DFT-r2SCAN gives monoclinic TaMnO2S2 (Pm, no. 6) (at 8 gigapascals) a theoretical band-gap energy of 0.00 eV. DFT-PBEsol predicts that trigonal Y3Si2I (P-3m1, no. 164) has a theoretical band-gap energy of 0.00 eV. DFT-PBE predicts that monoclinic Sn2Cu2AgPd3 (Pm, no. 6) ((001) in-plane biaxial strain of +1.6%) has a theoretical band-gap energy of 0.00 eV. DFT-PBE predicts that cubic CaTiO3 (Pm-3m) has a theoretical band-gap energy of 1.89 eV. Experiment gives CaTiO3 (orthorhombic perovskite, Pnma) a band gap of 3.62 eV (powder, 300 K, UV-vis diffuse reflectance). GLLB-SC predicts that geikielite (TiMgO3) (R-3, no. 148) ((0001) in-plane biaxial strain of +1%) has a theoretical band-gap energy of 5.86 eV. Measurements on unstrained TiMgO3 (geikielite, R-3) find a band gap of 3.7 eV. DFT (LDA) gives HfMoSi (Pnma) a theoretical band-gap energy of 0.00 eV. DFT-HSE06 predicts that tetragonal Ti2LaKO6 (I-42m, no. 121) (in the unit cell of KLaZr2O6) has a theoretical band-gap energy of 2.97 eV. GW (G0W0@PBE) predicts that zinc-blende GaP (F-43m) has a theoretical band-gap energy of 2.15 eV. In the lab, it shows a band gap of 2.25 eV (zincblende, 300 K). PW91 predicts that tetragonal Nb2CaO6 (P42/mnm, no. 136) ((001) in-plane biaxial strain of -2.4%) has a theoretical band-gap energy of 2.06 eV. PBE+U gives tetragonal TiSrO3 (P4mm, no. 99) a theoretical band-gap energy of 2.40 eV. Experiment gives TiSrO3 (perovskite) a band gap of 3.2 eV (approximate value). HSE03 predicts that CeGeO4 (C2/c) (on the lattice of CeHfO4) has a theoretical band-gap energy of 2.59 eV. LAK gives monoclinic SbB3O6 (C2, no. 5) a theoretical band-gap energy of 4.50 eV.